PBEsol run on GaMgScSe2Te2 (space group C2) finished: shear sound speed (polycrystalline) = 1.509 km s⁻¹, Debye temperature from elastic wave velocities = 162.4 K
r2SCAN run on BaFNaS (space group P4/nmm), under uniaxial strain of +3.6% in the [001] direction finished: E(ε) − E(0) = 4.017 meV per atom, applied uniaxial stress (σ > 0 for tension) = 1.649 GPa
vdW-DF-cx run on TaPtSe3Te (space group Cm), -1.2% biaxial strain in the (100) plane finished: average volume per atom = 23.0 A^3/atom
HSE12s run on AlCo2Ge (space group P4/mmm), in the unit cell of Co2AlSi finished: calculated VBM–CBM gap = 0.00 eV
LDA run on AgAuNa2 (space group I-4m2) finished: calculated VBM–CBM gap = 0.00 eV
PET-MAD-S 1.6 (machine-learned potential) run on InLa7 (space group Fm-3m), +4.5% axial strain along [110] at fixed cross-section (remark: without LO-TO splitting) finished: ω_max(Γ) = 82 cm⁻¹
HSE06 run on ilmenite NiO3Ti (space group R-3), -1.5% axial strain along [0001] at fixed cross-section (remark: not the ground state) finished: net magnetization = 0.40 μB/atom [lab value: unstrained NiO3Ti (R-3): saturation moment per atom 0.446 μB (in a saturating field, 1.5 K, pulsed-field magnetisation)]
PET-MAD-S 1.6+D3(BJ) (machine-learned potential) run on Br3ClGe2La4 (space group Cm) finished: frequency of the lowest Γ-point optical mode (negative values denote imaginary frequencies) = 65.72 cm⁻¹